DFT results

| compound | symmetry | system | measured | theory | remark | result |
|---|---|---|---|---|---|---|
| TaSiC2 | Pmm2 | - | - | PBEsol | - | DOS near EF (about ±0.2 eV) 0.341 states/eV per atom; mean Fermi speed 3.936 10⁵ m/s |
| FePtNi | P3m1, #156 | -2% biaxial strain in the (0001) plane | - | PBEsol | - | DOS near EF (about ±0.2 eV) 0.793 states/eV per atom; mean Fermi speed 4.286 10⁵ m/s; spin polarization near the Fermi level -56.02 %; largest on-site spin moment 2.759 μ_B; E_strain 17.67 meV atom⁻¹; average in-plane normal stress (+ tensile, − compressive) -11.23 GPa |
| TiWSi4 | Amm2 | -3.6% biaxial strain in the (001) plane | - | PBEsol | - | DOS near EF (about ±0.2 eV) 0.554 states/eV per atom; E_strain 31.25 meV atom⁻¹; average in-plane normal stress (+ tensile, − compressive) -9.225 GPa |
| AlB2-type yttrium diboride | P6/mmm, #191 | - | - | LDA | - | DOS near EF (about ±0.2 eV) 0.335 states/eV per atom; mean Fermi speed 5.895 10⁵ m/s |
| HfZrW₂Nb₂ | Imm2, #44 | on the lattice of HfZrW2Mo2 | - | PBEsol | - | DOS near EF (about ±0.2 eV) 0.825 states/eV per atom |
| Nb₃V₂CN₄ | Amm2, #38 | +4.5% biaxial strain in the (010) plane, other dimensions held | - | r2SCAN | - | DOS near EF (about ±0.2 eV) 0.430 states/eV per atom; E_strain 91.85 meV atom⁻¹; average in-plane normal stress (+ tensile, − compressive) 29.58 GPa |
| SrGaAl₂Si | P3̄m1, #164 | +2% uniaxial strain along [1-100], other dimensions held | - | r2SCAN+SOC | - | DOS near EF (about ±0.2 eV) 0.312 states/eV per atom |
| Nb₃Mo₃C₄ | P4mm, #99 | -1.6% biaxial strain in the (001) plane | - | r2SCAN | - | DOS near EF (about ±0.2 eV) 0.497 states/eV per atom; E_strain 12.18 meV atom⁻¹; average in-plane normal stress (+ tensile, − compressive) -9.912 GPa |
| GeSi₅C₂ | R3m, #160 | -1% biaxial strain in the (0001) plane | - | GFN1-xTB (tight binding) | doubtful: it relaxed to a cell whose proportions differ from the given one's by over 8% | DOS near EF (about ±0.2 eV) 0.120 states/eV per atom; E_strain 2.172 meV atom⁻¹; average in-plane normal stress (+ tensile, − compressive) -1.894 GPa |
| ZnGeAs₂ (zinc germanium arsenide) | R3m, #160 | - | - | PBE | - | DOS near EF (about ±0.2 eV) 0.158 states/eV per atom; mean Fermi speed 4.669 10⁵ m/s |
| TaVMoSi₆ | P2, #3 | - | - | PBE | - | DOS near EF (about ±0.2 eV) 0.404 states/eV per atom |
| MnFeAl₂ | P4/mmm, #123 | -1% uniaxial strain along [100] | - | PBEsol | - | DOS near EF (about ±0.2 eV) 0.802 states/eV per atom; mean Fermi speed 2.645 10⁵ m/s; spin polarization near the Fermi level -60.16 %; largest on-site spin moment 2.093 μ_B; E_strain 0.785 meV atom⁻¹; axial stress under uniaxial loading (tensile positive) -1.788 GPa |
| Co₃Ni₄Cu | P3m1, #156 | -1% biaxial strain in the (10-10) plane | - | PBEsol | - | DOS near EF (about ±0.2 eV) 1.119 states/eV per atom; spin polarization near the Fermi level -71.18 %; largest on-site spin moment 1.673 μ_B; E_strain 2.725 meV atom⁻¹; average in-plane normal stress (+ tensile, − compressive) -4.170 GPa |
| La₂RuAlO₆ | P4/mmm, #123 | - | - | PBEsol | - | DOS near EF (about ±0.2 eV) 0.347 states/eV per atom |
| NbSiC₂ | P6₃mc, #186 | - | - | PBEsol | - | DOS near EF (about ±0.2 eV) 0.428 states/eV per atom |
| Ti₂NbN₃ | Immm, #71 | +1.5% biaxial strain in the (001) plane | - | PBEsol | - | DOS near EF (about ±0.2 eV) 0.415 states/eV per atom; E_strain 7.148 meV atom⁻¹; average in-plane normal stress (+ tensile, − compressive) 8.435 GPa |
| Ge3C | P-4m2 | - | - | WC | - | DOS near EF (about ±0.2 eV) 0.127 states/eV per atom |
| WMoN₂ | Pmm2, #25 | +0.5% biaxial strain in the (010) plane | - | LDA | - | DOS near EF (about ±0.2 eV) 0.503 states/eV per atom; mean Fermi speed 5.693 10⁵ m/s; E_strain 0.819 meV atom⁻¹; average in-plane normal stress (+ tensile, − compressive) 3.373 GPa |
| NbTi₂Si₂Ge | P2/m, #10 | - | - | WC | - | DOS near EF (about ±0.2 eV) 0.543 states/eV per atom |
| IrCo₃ | Cmmm, #65 | +3% biaxial strain in the (001) plane | - | LDA | - | DOS near EF (about ±0.2 eV) 1.456 states/eV per atom; mean Fermi speed 2.857 10⁵ m/s; spin polarization near the Fermi level -32.99 %; largest on-site spin moment 1.736 μ_B |
| ZrAs (zirconium monoarsenide) | P6₃/mmc, #194 | started as NiAs type | - | PBEsol | - | DOS near EF (about ±0.2 eV) 0.608 states/eV per atom; mean Fermi speed 4.178 10⁵ m/s; total-energy difference E − E_P63/mmc 82.13 meV atom⁻¹ |
| rock-salt niobium carbide | - | - | - | rSCAN | - | DOS near EF (about ±0.2 eV) 0.351 states/eV per atom; mean Fermi speed 8.475 10⁵ m/s |
| β-cobalt | - | - | Co (cubic close-packed (fcc), nanocrystalline, Fm-3m): ordered moment 1.8 μB (film, 21.6 nm, for Co, 300 K, SQUID magnetometry) | r2SCAN | - | DOS near EF (about ±0.2 eV) 0.697 states/eV per atom; mean Fermi speed 5.316 10⁵ m/s; spin polarization near the Fermi level -65.76 %; largest on-site spin moment 1.951 μ_B |
| BiGaPSb | Pmm2, #25 | on the lattice of InGaPSb | - | rSCAN | - | DOS near EF (about ±0.2 eV) 0.248 states/eV per atom; mean Fermi speed 6.119 10⁵ m/s |
| CeCo₂SnGe | I4mm, #107 | - | - | PBE | doubtful | DOS near EF (about ±0.2 eV) 1.524 states/eV per atom; spin polarization near the Fermi level 35.11 % |
| MnGeO₄ | Cmmm, #65 | - | - | LDA | not the ground state | DOS near EF (about ±0.2 eV) 0.103 states/eV per atom; spin polarization near the Fermi level 5.15 %; largest on-site spin moment 2.566 μ_B |
| TaAs₂ (tantalum diarsenide) | I4/mmm, #139 | on the lattice of WAs2 | - | LDA | - | DOS near EF (about ±0.2 eV) 0.700 states/eV per atom |
| EuIn₂As₂ | P6₃/mmc, #194 | -1% uniaxial strain along [1-100] | - | PBEsol | doubtful | DOS near EF (about ±0.2 eV) 0.243 states/eV per atom; spin polarization near the Fermi level 88.16 % |
| Pt₂IrAg | C2/m, #12 | on the lattice of Ru2IrAg | - | PBEsol | - | DOS near EF (about ±0.2 eV) 1.277 states/eV per atom; mean Fermi speed 2.938 10⁵ m/s; direction-averaged Drude plasma frequency 5.424 eV; direction-averaged ρλ 6.626 10⁻¹⁶ Ω m² |
| Pt₃Pd₃GeSi₂ | P6̄2m, #189 | +2.4% biaxial strain in the (0001) plane | - | r2SCAN | - | DOS near EF (about ±0.2 eV) 0.177 states/eV per atom; E_strain 9.622 meV atom⁻¹; average in-plane normal stress (+ tensile, − compressive) 3.762 GPa |
| HfMo₂CN₂ | P3̄m1, #164 | - | - | PBE | - | DOS near EF (about ±0.2 eV) 0.503 states/eV per atom |
| Ti₂Si₃C₃Sn₂ | P3m1, #156 | on the lattice of Pb2Si3C3Sn2 | - | LDA | - | DOS near EF (about ±0.2 eV) 0.842 states/eV per atom; spin polarization near the Fermi level 9.75 %; largest on-site spin moment 0.876 μ_B |